First-principles data

PET-MAD-S 1.6 (machine-learned potential) gives Cs4BiAsSb4 (Fmm2) a shear modulus (Hill average) of 4.55 GPa, a Young's modulus (Hill average) of 11.63 GPa, a Poisson's ratio (Hill average) of 0.279, a longitudinal speed of sound in a polycrystal of 1.834 km/s, a transverse speed of sound in a polycrystal of 1.015 km/s and an elastic Debye temperature of 91.98 K.

LDA predicts that TiWAl (P6_3/mmc) has a volume of 15 Å³ per atom.

PET-OMat-S (machine-learned potential) predicts that Hf2Nb2Al3 (P6/mmm) (remark: without LO-TO splitting) has a highest zone-center phonon of 457 cm⁻¹.

HSE06 predicts that LaCo2In2B (P4/mmm) (remark: doubtful) has a volume of 18 Å³ per atom.

SevenNet-l3i5 (machine-learned potential) predicts that LiNa2CuO2 (I4/mmm) has a bulk modulus of 45 GPa.

PBEsol gives In4P2AsSb (P3m1) an elastic constant C44 of 20.97 GPa, a Poisson's ratio (Hill average) of 0.309, a Vickers hardness (empirical estimate) of 3.681 GPa, a longitudinal speed of sound in a polycrystal of 4.087 km/s, a transverse speed of sound in a polycrystal of 2.151 km/s and an elastic Debye temperature of 235.0 K.

BLYP gives MgRhSi (P-62m) a formation energy of -0.5 eV per atom.

PBEsol gives CdTe (Cmc2_1) a volume of 34 Å³ per atom. In the lab, CdTe (F-43m) shows a volume of 34.01 Å³/atom (diffraction).

r2SCAN predicts that HgHfF6 (R-3) (remark: doubtful: it relaxed to a cell whose proportions differ from the given one's by over 8%) has an elastic Debye temperature of 164.0 K.

PBEsol gives Ti2Pt2GeSi (P-4m2) a volume of 17 Å³ per atom.

LDA+SOC gives ZnSiAs2 (R3m) (at 4.5 GPa) a density of states within about 0.2 eV of the Fermi level of 0.150 states/eV per atom.

rVV10 gives SbP3O4F4 (P1) a volume of 16 Å³ per atom.

r2SCAN gives ZnIn2Se4 (P-42m) a hole mass (harmonic mean over directions) of 0.342 m_e.

HSE06 predicts that CoGaS (Pmn21) has a lowest optical phonon at the zone centre (negative if imaginary) of 82.35 cm⁻¹.

PET-MAD-S 1.6+D3(BJ) (machine-learned potential) predicts that AgCuGa2TeS3 (Cm) has a bulk modulus of 66 GPa.

EV93 predicts that La2Au3Sb (Pmm2) has a density of states within about 0.2 eV of the Fermi level of 0.510 states/eV per atom.